DFT results

We ran PET-OMAD-S (machine-learned potential) on altaite (PbTe) (+2% [001] uniaxial strain) and found that its energy relative to the unstrained cell is 4.209 meV/atom and its uniaxial stress, positive in tension is 1.925 GPa.
When CrNNb (P4/nmm) ((001) in-plane biaxial strain of +1.2%) is calculated with PET-OMat-S (machine-learned potential), the volume is 12 Å³/atom. Measurements on unstrained CrNNb (P4/nmm) find a volume of 11.36 Å³/atom (diffraction).
We ran PBE on ordered LuTa₀.₅Nb₀.₅O₄ (C2) and found that its mean distance from the Lu site to its 8 nearest neighbours is 2.321 Å.
We ran LDA on Mg3ZnO4 (Pm-3m) (remark: without LO-TO splitting) and found that its highest zone-center phonon frequency is 531 cm-1.
We ran vdW-DF-cx on RuPdPtNi (Pmmm) and found that its formation energy is 0.1 eV/atom.
When Sc3P2 (P4/m) is calculated with PBEsol, the density of states within about 0.4 eV of the Fermi level is 0.844 states/eV per atom.
We ran PBE+D4 on Ag₆ClHS₂ (C2) (remark: doubtful) and found that its hole mass (harmonic mean over directions) is 1.195 m_e.
We ran PET-OMAD-S (machine-learned potential) on In₃SbSeTe₅ (Cm) and found that its lowest optical phonon at the zone centre (negative if imaginary) is 28.90 cm⁻¹.
When Ba3SrNb2O9 (P-3m1) is calculated with PBEsol, the formation energy is -3.0 eV/atom.
We ran PBE on PtS₄Sn (C2/m) and found that its theoretical smallest direct gap is 1.241 eV.
When AsCdGeN (P3m1) (in the unit cell of CdGeNSb) is calculated with PBE, the mean distance to the nearest neighbour is 2.167 Å and the mean distance from the As site to its 4 nearest neighbours is 2.696 Å.
We ran GW (G0W0@PBE) on AuBr₂K (P3̄m1) and found that its theoretical smallest direct gap is 2.249 eV.
When AuN₃Si₂ (Cmc2₁) ((100) in-plane biaxial strain of +1.2%) is calculated with r2SCAN, the mean electron effective mass is 1.18 m_e.
When PbS2O5 (P21/c) (+3% biaxial strain in the (001) plane, other dimensions held) is calculated with PBEsol, the hole mass (harmonic mean over directions) is 1.741 m_e, the energy relative to the unstrained cell is 2.307 meV/atom and the mean in-plane stress, positive in tension is 1.087 GPa.
We ran PBEsol on Al₃CuNiRh (Amm2) and found that its formation energy is -0.7 eV/atom.
We ran PBEsol on Ag (Cmcm) and found that its density of states within about 0.2 eV of the Fermi level is 0.250 states/eV per atom and its mean Fermi velocity is 12.81 10⁵ m/s.